Computed values

* ordered Cd$_{0.75}$Hg$_{0.25}$Se$_{0.5}$Te$_{0.5}$ (space group P3m1): vdW-DF3-opt1 atomic volume 31.5 A^3/atom
* Ni$_2$AlCo$_3$ (space group P3m1): PET-OMat-S (machine-learned potential) atomic volume 11.3 A^3/atom
* ZnRu$_2$La$_2$ (space group Immm): r2SCAN atomic volume 21.4 A^3/atom
* Ag4TiTe4 (space group I-42m), -4.5% biaxial strain in the (110) plane: r2SCAN atomic volume 28.0 A^3/atom
* AlLiO$_2$ (space group R$\bar{3}$m): r2SCAN atomic volume 9.7 A^3/atom [experiment: AlLiO2 (P41212): volume 10.52 Å³/atom (diffraction)]
* CrB-type NbB: LDA atomic volume 11.1 A^3/atom [experiment: volume 11.39 Å³/atom (diffraction)]
* V2C (space group R-3m): r²SCAN+rVV10 atomic volume 10.9 A^3/atom [experiment: V2C (Pbcn): volume 10.99 Å³/atom (diffraction)]
* ordered PbS$_{0.2}$Te$_{0.8}$ (space group C2/m): PBEsol atomic volume 31.7 A^3/atom
* SnSiO4 (space group Cmmm), -1.5% biaxial strain in the (001) plane: r2SCAN atomic volume 9.7 A^3/atom
* Al$_3$CuNi$_2$ (space group P$\bar{3}$m1): HSE12s atomic volume 12.1 A^3/atom
* TaWTiC$_3$ (space group P3m1): WC atomic volume 10.5 A^3/atom
* Rh$_2$MgCaN$_2$ (space group P4/mmm): HSE06 atomic volume 14.5 A^3/atom
* VNbO$_5$ (space group P4/nmm): PBEsol atomic volume 13.3 A^3/atom
* ZnMg$_5$S$_2$Se$_2$Te$_2$ (space group P1): PBEsol atomic volume 26.2 A^3/atom
* AlAgS$_2$ (space group P$\bar{4}$m2), at 0.5 GPa: HSE06 atomic volume 21.2 A^3/atom [experiment: AlAgS2 (P3m1) at ambient pressure: volume 18.14 Å³/atom (diffraction)]
* HgNa$_2$SiSeTe$_3$ (space group Cm): HSE06 atomic volume 31.3 A^3/atom
* SrAuZn2Sn (space group I4mm): HSE06 atomic volume 23.1 A^3/atom
* In$_2$MgGeN$_4$ (space group I$\bar{4}$2m): HSE06 atomic volume 13.5 A^3/atom
* NaLi2MoF6 (space group R-3), -3% uniaxial strain along [0001]: HSE06 atomic volume 12.1 A^3/atom
* ordered HgS$_{0.25}$Te$_{0.75}$ (space group P3m1): Hartree-Fock atomic volume 35.4 A^3/atom
* Pd$_3$WMo$_2$Hf$_6$ (space group Cmmm): vdW-DF3-opt2 atomic volume 18.0 A^3/atom
* InZr$_2$C (space group R3m): HSE06 atomic volume 18.2 A^3/atom
* ordered KLiSe$_{0.5}$Te$_{0.5}$ (space group P4mm), uniaxially strained by +2.4% along [110]: PET-OMat-S (machine-learned potential) atomic volume 28.1 A^3/atom
* C$_2$Cl$_4$S$_2$ (space group P2$_1$/c): rVV10 atomic volume 21.3 A^3/atom